First-principles data

1. 3R-InAgO2, -1.6% biaxial strain in the (11-20) plane: PBEsol+D3(BJ) calculated smallest valence-to-conduction band gap at the same k-point 1.078 eV; vs observed: unstrained InAgO2 (3-layer polytype, R-3m): smallest direct gap = 3.0 eV (powder, diffuse reflectance)